First-principles data

Crystal	Space group	Case	experiment	Functional	Remark	Result
Mn3Mg2O7	P-1	-	-	r²SCAN	-	density 4.27 g/cm³; energy above competing phases 46 meV/atom; cohesive energy 5.10 eV/atom
Tb2Pt2Pb	P4/mbm	-	-	r²SCAN	-	formation energy -1.17 eV per atom
Ga4Mn3LaO12	Im-3	-	-	r2SCAN+U (on a learned potential's structures, which DFT didn't relax again where its forces were small, with any size correction from that potential's own relaxations)	here with no correction for the supercell's size	migration barrier for O by vacancies along the easiest path 0.72 eV
KUO3	Pm-3m	-	-	r²SCAN	-	bulk modulus 145 GPa
TiSnS3	Pnma	-	-	HSE06+D3	-	formation energy -1.09 eV per atom
Lu2GeTe	I4_1/amd	-	-	r2SCAN+rVV10	-	formation energy -1.22 eV per atom
InPdCa (101)	Pnma	-	-	r²SCAN	on (101), S next to Ca, H to Pd	barrier to splitting adsorbed H2S in r2SCAN 0.10 eV; energy of H2S's fragments side by side in r2SCAN -1.73 eV; transition-state energy for splitting H2S in r2SCAN -0.544 eV
BaSrMgTeO6	F-43m	-	-	HSE	-	electronic permittivity 3.48; lowest optical vibration at Γ 29 cm⁻¹; highest vibration at Γ, with the longitudinal shift 774 cm⁻¹
kesterite-type copper magnesium tin selenide	-	-	-	the study of doping limits (r2SCAN+rVV10, against HSE06's band edges)	-	n-type doping limit below the conduction-band bottom 0.37 eV; p-type doping limit above the valence-band top 0.16 eV
orthorhombic magnesium tin nitride	-	-	MgSnN2 (alloy, Fm-3m): band gap 2.3 eV	HSE	-	theoretical band gap 2.30 eV
Bi2Rh3S2 (001)	C2/m	-	-	the study of adsorption in BEEF-vdW (on RPBE's structures)	-	spread of the adsorption energy of H over BEEF-vdW's ensemble 0.12 eV; spread of the adsorption energy of S over BEEF-vdW's ensemble 0.25 eV; spread of the adsorption energy of H less that of S over BEEF-vdW's ensemble 0.24 eV
InEu3N	Pm-3m	neutral missing N atom (VN)	-	r²SCAN	-	change of the net moment by a vacancy 1.31 μB
L11 PtPd	-	-	-	r2SCAN+rVV10	-	formation energy -0.04 eV per atom
Zr4ScTe8	R-3m	-	-	r²SCAN	-	formation energy -1.12 eV per atom
Ni4CaO8	R-3m	-	-	r²SCAN	-	shear modulus 58 GPa; Young's modulus 147 GPa
Sn2RuMg	Cmcm	-	-	r2SCAN+rVV10	-	theoretical band gap 0.00 eV
MoIn24Si23O72	C2	-	-	r²SCAN	the magnetic order is undecided	largest atomic moment 1.00 μB; magnetisation 0.01 T
AuLuGe	P6_3mc	-	-	r²SCAN	-	formation energy -0.82 eV per atom
Ruddlesden-Popper Sr2TiO4	I4/mmm	Sc on Ti's site	-	the study of a defect (r2SCAN, against HSE06's band edges, with one trapped carrier's self-interaction removed)	-	defect's formation energy in mid-gap, under the growth that favours it 0.04 eV; defect's formation energy in mid-gap on its cheapest site, under the growth that favours it 0.04 eV
SnNiLi2O4	P2/m	-	-	r2SCAN+U	-	formation energy -1.89 eV per atom
Ga3ZnZr2 (31-1)	Cm	-	-	RPBE	-	adsorption energy of N by RPBE -0.99 eV
LiCrTiO4	Imma	(110) surface	-	the study of adsorption in HSE06 (starting from r2SCAN's structures)	-	adsorption energy of H by HSE06 -0.40 eV
NaMg31Ge16	I-43m	-	-	r²SCAN	-	shear modulus 44 GPa; Young's modulus 104 GPa
Y7NiNb8O32	P1	-	-	r2SCANh	-	density 5.53 g/cm³; energy above competing phases 47 meV/atom
SrPbTi2O6	Amm2	-	-	r2SCAN+U	-	theoretical least direct gap 2.26 eV
Hf4MoC3N2	R-3m	-	-	r²SCAN	-	density 12.42 g/cm³; energy above competing phases 50 meV/atom; cohesive energy 7.63 eV/atom; states at Fermi level 0.22 per eV per atom
Al7Sr8	P2_13	H at an interstitial site (H_{i})	-	r²SCAN	-	binding energy of one added H atom 0.83 eV; volume that one added H atom takes up -3.2 Å³; change of the cell's net moment with one H atom added -0.81 μB
Nb3Zn3N	Fd-3m	element: N	-	r2SCAN, harmonic	-	root-mean-square displacement of N along one axis at 298 K by r2SCAN 0.066 Å
Ga4SrO7	C2/c	-	-	HSE	-	theoretical least direct gap 4.36 eV
ZrIrSi	Pnma	(101) surface	-	r²SCAN	-	adsorption energy of H by r2SCAN -0.949 eV
V2NiSe4	P-3m1	-	V2NiSe4 (C2/m): volume 17.41 Å³/atom (diffraction)	r2SCAN+rVV10	-	volume 17.9 Å³ per atom
ZnAg2SiO4	Pc	-	-	HSE	-	theoretical least direct gap 2.33 eV; theoretical band gap with spin-orbit coupling 2.18 eV